| crystal | symmetry | case | theory | result | experimental value |
|---|---|---|---|---|---|
| ThSiTe | Cmmm | - | r2SCAN+rVV10, harmonic | r2SCAN frequency of the lowest optical mode at Γ (negative values denote imaginary frequencies) -152 cm-1; highest Γ-point phonon frequency without LO-TO splitting (r2SCAN) 312 cm-1; ω_min at cell-doubling q-points (r2SCAN, negative if imaginary) -152 cm-1; largest imaginary phonon frequency from dispersion-corrected r2SCAN (given as negative, 0 if none) -152 cm-1; maximum phonon frequency (r2SCAN) 316 cm-1 | - |
| BiBaBr | P4/nmm | - | r2SCAN, harmonic | r2SCAN frequency of the lowest optical mode at Γ (negative values denote imaginary frequencies) -69 cm-1; highest Γ-point phonon frequency without LO-TO splitting (r2SCAN) 110 cm-1; ω_min at cell-doubling q-points (r2SCAN, negative if imaginary) -69 cm-1; frequency of the most unstable phonon mode from r2SCAN (negative, or 0 if all modes are stable) -69 cm-1; maximum phonon frequency (r2SCAN) 122 cm-1 | - |
| BiPd | P6₃/mmc | - | r2SCAN, harmonic | r2SCAN frequency of the lowest optical mode at Γ (negative values denote imaginary frequencies) 86 cm-1; highest Γ-point phonon frequency without LO-TO splitting (r2SCAN) 170 cm-1; ω_min at cell-doubling q-points (r2SCAN, negative if imaginary) 42 cm-1; frequency of the most unstable phonon mode from r2SCAN (negative, or 0 if all modes are stable) 0 cm-1; maximum phonon frequency (r2SCAN) 179 cm-1; avg. phonon freq. (DFT, r2SCAN) 93 cm-1 | - |
| PtMg | P4/mmm | - | r2SCAN, harmonic | r2SCAN frequency of the lowest optical mode at Γ (negative values denote imaginary frequencies) 240 cm-1; highest Γ-point phonon frequency without LO-TO splitting (r2SCAN) 270 cm-1; ω_min at cell-doubling q-points (r2SCAN, negative if imaginary) 53 cm-1; frequency of the most unstable phonon mode from r2SCAN (negative, or 0 if all modes are stable) 0 cm-1; maximum phonon frequency (r2SCAN) 369 cm-1; avg. phonon freq. (DFT, r2SCAN) 188 cm-1 | - |
| ZrAs₂ | P4/nmm | - | r2SCAN, harmonic | r2SCAN frequency of the lowest optical mode at Γ (negative values denote imaginary frequencies) 68 cm-1; highest Γ-point phonon frequency without LO-TO splitting (r2SCAN) 222 cm-1; ω_min at cell-doubling q-points (r2SCAN, negative if imaginary) 32 cm-1; frequency of the most unstable phonon mode from r2SCAN (negative, or 0 if all modes are stable) 0 cm-1; maximum phonon frequency (r2SCAN) 230 cm-1; avg. phonon freq. (DFT, r2SCAN) 162 cm-1 | ZrAs2 (orthorhombic PbCl2-type, Pnma): highest zone-centre phonon 276 cm⁻¹ (single crystal, 300 K, polarised Raman scattering) |
| Co₂ScSi₂ | I4/mmm | element: Sc | r2SCAN+rVV10, harmonic | r2SCAN frequency of the lowest optical mode at Γ (negative values denote imaginary frequencies) 198 cm-1; highest Γ-point phonon frequency without LO-TO splitting (r2SCAN) 497 cm-1; ω_min at cell-doubling q-points (r2SCAN, negative if imaginary) 120 cm-1; frequency of the most unstable phonon mode from r2SCAN (negative, or 0 if all modes are stable) 0 cm-1; maximum phonon frequency (r2SCAN) 497 cm-1; avg. phonon freq. (DFT, r2SCAN) 287 cm-1 | - |
| chalcopyrite ZnSnAs2 | I-42d | element: Sn | r2SCAN+rVV10, harmonic | r2SCAN frequency of the lowest optical mode at Γ (negative values denote imaginary frequencies) 64 cm-1; highest Γ-point phonon frequency without LO-TO splitting (r2SCAN) 241 cm-1; ω_min at cell-doubling q-points (r2SCAN, negative if imaginary) 49 cm-1; frequency of the most unstable phonon mode from r2SCAN (negative, or 0 if all modes are stable) 0 cm-1; maximum phonon frequency (r2SCAN) 243 cm-1; avg. phonon freq. (DFT, r2SCAN) 159 cm-1 | - |
| Cd₄KP₃ | R-3m | - | r2SCAN, harmonic | r2SCAN frequency of the lowest optical mode at Γ (negative values denote imaginary frequencies) 42 cm-1; highest Γ-point phonon frequency without LO-TO splitting (r2SCAN) 270 cm-1; ω_min at cell-doubling q-points (r2SCAN, negative if imaginary) 2 cm-1; frequency of the most unstable phonon mode from r2SCAN (negative, or 0 if all modes are stable) -22 cm-1; highest phonon frequency calculated with r²SCAN 304 cm-1 | - |
| cubic ReO₃ | - | - | r2SCAN, harmonic | r2SCAN frequency of the lowest optical mode at Γ (negative values denote imaginary frequencies) 358 cm-1; highest Γ-point phonon frequency without LO-TO splitting (r2SCAN) 707 cm-1; ω_min at cell-doubling q-points (r2SCAN, negative if imaginary) 48 cm-1; frequency of the most unstable phonon mode from r2SCAN (negative, or 0 if all modes are stable) 0 cm-1; maximum phonon frequency (r2SCAN) 1005 cm-1; avg. phonon freq. (DFT, r2SCAN) 418 cm-1 | - |
| VNbNa₂O₆ | R3 | - | r2SCAN, harmonic | r2SCAN frequency of the lowest optical mode at Γ (negative values denote imaginary frequencies) 182 cm-1; highest Γ-point phonon frequency without LO-TO splitting (r2SCAN) 823 cm-1; ω_min at cell-doubling q-points (r2SCAN, negative if imaginary) 72 cm-1; frequency of the most unstable phonon mode from r2SCAN (negative, or 0 if all modes are stable) 0 cm-1; maximum phonon frequency (r2SCAN) 847 cm-1; avg. phonon freq. (DFT, r2SCAN) 367 cm-1 | - |
| Ir₂RbP₂ | I4/mmm | element: Ir | r2SCAN, harmonic | r2SCAN frequency of the lowest optical mode at Γ (negative values denote imaginary frequencies) 69 cm-1; highest Γ-point phonon frequency without LO-TO splitting (r2SCAN) 427 cm-1; ω_min at cell-doubling q-points (r2SCAN, negative if imaginary) 28 cm-1; frequency of the most unstable phonon mode from r2SCAN (negative, or 0 if all modes are stable) 0 cm-1; maximum phonon frequency (r2SCAN) 427 cm-1; avg. phonon freq. (DFT, r2SCAN) 200 cm-1 | - |
| TaNiB2 | Pnma | element: Ni | r2SCAN, harmonic | r2SCAN frequency of the lowest optical mode at Γ (negative values denote imaginary frequencies) 112 cm-1; highest Γ-point phonon frequency without LO-TO splitting (r2SCAN) 758 cm-1; ω_min at cell-doubling q-points (r2SCAN, negative if imaginary) 72 cm-1; frequency of the most unstable phonon mode from r2SCAN (negative, or 0 if all modes are stable) 0 cm-1; maximum phonon frequency (r2SCAN) 776 cm-1; avg. phonon freq. (DFT, r2SCAN) 400 cm-1 | - |
| LiSr3SbO6 | R-3c | element: Sb | r2SCAN, harmonic | r2SCAN frequency of the lowest optical mode at Γ (negative values denote imaginary frequencies) 101 cm-1; highest Γ-point phonon frequency without LO-TO splitting (r2SCAN) 672 cm-1; ω_min at cell-doubling q-points (r2SCAN, negative if imaginary) 55 cm-1; frequency of the most unstable phonon mode from r2SCAN (negative, or 0 if all modes are stable) 0 cm-1; maximum phonon frequency (r2SCAN) 680 cm-1; avg. phonon freq. (DFT, r2SCAN) 295 cm-1 | - |
| rutile GeO₂ | - | - | r2SCAN, harmonic | r2SCAN frequency of the lowest optical mode at Γ (negative values denote imaginary frequencies) 167 cm-1; highest Γ-point phonon frequency without LO-TO splitting (r2SCAN) 855 cm-1; ω_min at cell-doubling q-points (r2SCAN, negative if imaginary) 135 cm-1; frequency of the most unstable phonon mode from r2SCAN (negative, or 0 if all modes are stable) 0 cm-1; maximum phonon frequency (r2SCAN) 855 cm-1; avg. phonon freq. (DFT, r2SCAN) 455 cm-1 | highest zone-centre phonon 870 cm⁻¹ (rutile, single crystal, B2g, Raman) |
| RuSb₂Te | P2₁/c | element: Sb | r2SCAN+rVV10, harmonic | r2SCAN frequency of the lowest optical mode at Γ (negative values denote imaginary frequencies) 58 cm-1; highest Γ-point phonon frequency without LO-TO splitting (r2SCAN) 253 cm-1; ω_min at cell-doubling q-points (r2SCAN, negative if imaginary) 44 cm-1; frequency of the most unstable phonon mode from r2SCAN (negative, or 0 if all modes are stable) 0 cm-1; maximum phonon frequency (r2SCAN) 264 cm-1; avg. phonon freq. (DFT, r2SCAN) 157 cm-1 | - |
| Sc₃IF₈ | P4/mmm | - | r2SCAN, harmonic | r2SCAN frequency of the lowest optical mode at Γ (negative values denote imaginary frequencies) 33 cm-1; highest Γ-point phonon frequency without LO-TO splitting (r2SCAN) 619 cm-1; ω_min at cell-doubling q-points (r2SCAN, negative if imaginary) 12 cm-1; frequency of the most unstable phonon mode from r2SCAN (negative, or 0 if all modes are stable) 0 cm-1; maximum phonon frequency (r2SCAN) 658 cm-1; avg. phonon freq. (DFT, r2SCAN) 256 cm-1 | - |
| LaNaTe₂ | R-3m | element: Na | r2SCAN, harmonic | r2SCAN frequency of the lowest optical mode at Γ (negative values denote imaginary frequencies) 87 cm-1; highest Γ-point phonon frequency without LO-TO splitting (r2SCAN) 156 cm-1; ω_min at cell-doubling q-points (r2SCAN, negative if imaginary) 27 cm-1; frequency of the most unstable phonon mode from r2SCAN (negative, or 0 if all modes are stable) 0 cm-1; maximum phonon frequency (r2SCAN) 172 cm-1; avg. phonon freq. (DFT, r2SCAN) 97 cm-1 | - |
| In₄Na₃Te₈ | P422 | element: Na, at: M | r2SCAN+rVV10, harmonic | r2SCAN frequency of the lowest optical mode at Γ (negative values denote imaginary frequencies) 33 cm-1; highest Γ-point phonon frequency without LO-TO splitting (r2SCAN) 193 cm-1; ω_min at cell-doubling q-points (r2SCAN, negative if imaginary) 11 cm-1; frequency of the most unstable phonon mode from r2SCAN (negative, or 0 if all modes are stable) 0 cm-1; maximum phonon frequency (r2SCAN) 193 cm-1; avg. phonon freq. (DFT, r2SCAN) 94 cm-1 | - |
| NiZnNa₂O₄ | P2/c | - | r2SCAN, harmonic | r2SCAN frequency of the lowest optical mode at Γ (negative values denote imaginary frequencies) 132 cm-1; highest Γ-point phonon frequency without LO-TO splitting (r2SCAN) 584 cm-1; ω_min at cell-doubling q-points (r2SCAN, negative if imaginary) 85 cm-1; frequency of the most unstable phonon mode from r2SCAN (negative, or 0 if all modes are stable) 0 cm-1; maximum phonon frequency (r2SCAN) 623 cm-1; avg. phonon freq. (DFT, r2SCAN) 344 cm-1 | - |
| PdKRbP₂ | Cmcm | element: Rb | r2SCAN+rVV10, harmonic | r2SCAN frequency of the lowest optical mode at Γ (negative values denote imaginary frequencies) 61 cm-1; highest Γ-point phonon frequency without LO-TO splitting (r2SCAN) 505 cm-1; ω_min at cell-doubling q-points (r2SCAN, negative if imaginary) 41 cm-1; frequency of the most unstable phonon mode from r2SCAN (negative, or 0 if all modes are stable) 0 cm-1; maximum phonon frequency (r2SCAN) 506 cm-1; avg. phonon freq. (DFT, r2SCAN) 160 cm-1 | - |
| ZrNa₃SbO₆ | R-3c | element: Sb | r2SCAN, harmonic | r2SCAN frequency of the lowest optical mode at Γ (negative values denote imaginary frequencies) 56 cm-1; highest Γ-point phonon frequency without LO-TO splitting (r2SCAN) 669 cm-1; ω_min at cell-doubling q-points (r2SCAN, negative if imaginary) -50 cm-1; frequency of the most unstable phonon mode from r2SCAN (negative, or 0 if all modes are stable) -50 cm-1; maximum phonon frequency (r2SCAN) 674 cm-1 | - |
| C15 Be₂Cu | - | - | r2SCAN, harmonic | r2SCAN frequency of the lowest optical mode at Γ (negative values denote imaginary frequencies) 200 cm-1; highest Γ-point phonon frequency without LO-TO splitting (r2SCAN) 893 cm-1; ω_min at cell-doubling q-points (r2SCAN, negative if imaginary) 139 cm-1; frequency of the most unstable phonon mode from r2SCAN (negative, or 0 if all modes are stable) 0 cm-1; maximum phonon frequency (r2SCAN) 893 cm-1; avg. phonon freq. (DFT, r2SCAN) 405 cm-1 | - |
| RhRuSb₂ | Pmc2₁ | element: Sb | r2SCAN+rVV10, harmonic | r2SCAN frequency of the lowest optical mode at Γ (negative values denote imaginary frequencies) 87 cm-1; highest Γ-point phonon frequency without LO-TO splitting (r2SCAN) 257 cm-1; ω_min at cell-doubling q-points (r2SCAN, negative if imaginary) 62 cm-1; frequency of the most unstable phonon mode from r2SCAN (negative, or 0 if all modes are stable) 0 cm-1; maximum phonon frequency (r2SCAN) 259 cm-1; avg. phonon freq. (DFT, r2SCAN) 160 cm-1 | - |
| InMg₃ | Fm-3m | - | r2SCAN, harmonic | r2SCAN frequency of the lowest optical mode at Γ (negative values denote imaginary frequencies) 122 cm-1; highest Γ-point phonon frequency without LO-TO splitting (r2SCAN) 234 cm-1; ω_min at cell-doubling q-points (r2SCAN, negative if imaginary) -49 cm-1; frequency of the strongest phonon instability calculated with r2SCAN (imaginary shown as negative, 0 if no mode is unstable) -49 cm-1; maximum phonon frequency (r2SCAN) 255 cm-1 | - |